Task: estimate the PBE0 result for Pb2Cd2S3Te in Cm (remark: doubtful: the step to a band edge, which was taken from another method's bands, may not hold here).
Answer: computed bandgap energy 1.99 eV

Q: What does GGA-PBEsol give for Ni₂InSi₂ in I4/mmm?
A: The density of states N(E) averaged over approximately E_F ± 0.2 eV is 0.472 states/eV per atom, the c11 is 165.1 GPa, the c12 is 96.50 GPa, the c13 is 112.2 GPa, the c33 is 181.7 GPa and the c44 is -6.94 GPa.

Q: What does GGA-PBEsol give for MgS in P4₂/mnm (remark: without LO-TO splitting)?
A: The highest phonon wavenumber at q = 0 (without LO–TO splitting) is 364 cm⁻¹.
As measured, MgS (Fm-3m) has a highest zone-centre phonon of 240 cm⁻¹ (infrared spectroscopy).

Q: What does r²SCAN give for AlIn₅P₆ in R3?
A: The reciprocal of the direction-averaged inverse hole effective mass is 0.264 m0.

Task: estimate the r²SCAN+D3(BJ) result for CaS₂ in Immm.
Answer: average volume per atom 23.1 Å³/atom

Task: estimate the GGA-PBEsol result for SrIn5 in F-43m (remark: doubtful).
Answer: density of states N(E) averaged over approximately E_F ± 0.2 eV 0.503 states/eV per atom

Task: estimate the r²SCAN result for InLiRb₂Br₂Cl₄ in P-1 (remark: doubtful).
Answer: reciprocal of the direction-averaged inverse hole effective mass 2.077 m0

Task: estimate the HSE result for Fe₂LiIO₆ in R3.
Answer: net magnetic moment μ 0.00 Bohr magnetons per atom

Task: estimate the GGA-PBEsol result for LiIBr₂ in P6₃/mmc (ε = +2% along [1-100], all other strain components zero).
Answer: strain energy 0.768 meV atom⁻¹ and applied uniaxial stress (σ > 0 for tension) 0.394 GPa

Q: What does evGW0@r²SCAN give for Rh₄S₃OCl₄ in P3m1?
A: The computed E_g (direct) is 2.057 eV.

Task: estimate the r²SCAN result for NaCuC2 in P4/mmm.
Answer: computed bandgap energy 1.06 eV

Task: estimate the HSE result for GaLaSe₂ in P2₁.
Answer: computed E_g (direct) 1.262 eV

Q: What does r²SCAN give for Cr₂NbC₂ in R-3m?
A: The average volume per atom is 10.5 Å³/atom.

Q: What does r²SCAN+D3(BJ) give for NbTa2MoB4 in Amm2?
A: The E_form is -0.81 eV atom⁻¹.

Q: What does r²SCAN+D3(BJ) give for Zr₄S₅Se₃ in Pm?
A: The average volume per atom is 23.9 Å³/atom.

Q: What does HISS give for NbTa2Mo in F-43m (on the lattice of NbW2Mo)?
A: The density of states N(E) averaged over approximately E_F ± 0.2 eV is 0.830 states/eV per atom.

Task: estimate the rVV10 result for In₂AsPSe₈ in P1 (remark: doubtful: the gap is so narrow that the bands may be inverted).
Answer: reciprocal of the direction-averaged inverse hole effective mass 0.471 m0

Q: What does TM give for InTe in Fm-3m (-2.4% biaxial strain in the (111) plane)?
A: The density of states N(E) averaged over approximately E_F ± 0.2 eV is 0.453 states/eV per atom, the mean magnitude of the group velocity on the Fermi surface is 9.891 10⁵ m/s, the strain energy is 5.944 meV atom⁻¹ and the direction-averaged in-plane stress σ_ip (positive for tension) is -1.460 GPa.

Task: estimate the DFT-LDA result for AuCa₂O₂Br in R-3m (remark: without LO-TO splitting).
Answer: highest phonon wavenumber at q = 0 (without LO–TO splitting) 612 cm⁻¹

Task: estimate the PET-OMAD-S+D3(BJ) (machine-learned potential) result for ScGeSe3 in R-3.
Answer: Hill-averaged shear modulus G_H 31.01 GPa, Young's modulus (Voigt–Reuss–Hill average) 74.43 GPa, c11 119.2 GPa, c12 21.17 GPa, c13 13.72 GPa and c33 59.19 GPa

Q: What does r²SCAN+D3(BJ)-ATM give for BeO₂ in Pa-3 (+2% (001) biaxial strain)?
A: The lowest zone-center optical phonon frequency (negative if imaginary) is 241.0 cm⁻¹, the one-third of the trace of the high-frequency dielectric tensor is 3.514 and the polarization-averaged long-wavelength refractive index is 1.875.

Task: estimate the GAM result for TiAg₄Te₄ in I-42m (-4.5% equibiaxial strain in (110), other strain components zero).
Answer: strain energy 28.70 meV atom⁻¹ and direction-averaged in-plane stress σ_ip (positive for tension) -3.241 GPa

Q: What does WC give for AlPdMg₄ in I422?
A: The computed bandgap energy is 0.00 eV.

Task: estimate the PBEsol+DMFT result for VTiZrS₆ in Cm (constrained to the ZrTiSnS₆ lattice).
Answer: highest long-lived on-site d-electron moment in the paramagnetic (PM) phase 1.090 μB, largest equal-time local magnetic moment of any d shell 1.898 μB and quasiparticle mass enhancement 1/Z 2.582

Q: What does N12-SX give for InTlNa₂Br₄ in P2/m (uniaxially strained by +3% along [100])?
A: The computed bandgap energy is 3.43 eV.

Task: estimate the PET-MAD-S 1.6 (machine-learned potential) result for InZnHf₂ in P4/mmm.
Answer: lowest zone-center optical phonon frequency (negative if imaginary) 83.26 cm⁻¹

Task: estimate the r²SCAN result for Sr3CdS4 in Pm-3m.
Answer: m_e* 0.11 m0

Task: estimate the HSE result for Zn₃MgSe₂Te₂ in P3m1 (-3.6% (0001) biaxial strain).
Answer: lowest zone-center optical phonon frequency (negative if imaginary) 29.32 cm⁻¹

Task: estimate the r²SCAN result for GeO₂ in C222₁ (remark: without LO-TO splitting).
Answer: highest phonon wavenumber at q = 0 (without LO–TO splitting) 1069 cm⁻¹
When GeO2 (rutile, P42/mnm) is measured, the highest zone-centre phonon is 870 cm⁻¹ (single crystal, B2g, Raman).

Task: estimate the SevenNet-0 (machine-learned potential) result for AlFeMnMo in P4mm.
Answer: average volume per atom 12.8 Å³/atom

Q: What does HSE give for Nb2Ni in I4/mcm (+2.4% biaxial strain in the (100) plane, other dimensions held)?
A: The density of states N(E) averaged over approximately E_F ± 0.2 eV is 0.865 states/eV per atom, the strain energy is 23.99 meV atom⁻¹ and the direction-averaged in-plane stress σ_ip (positive for tension) is 9.844 GPa.

Q: What does r²SCAN give for KRb₂CsS₂ in P-4m2 (uniaxially strained by +1.2% along [100]) (remark: without LO-TO splitting)?
A: The highest phonon wavenumber at q = 0 (without LO–TO splitting) is 179 cm⁻¹.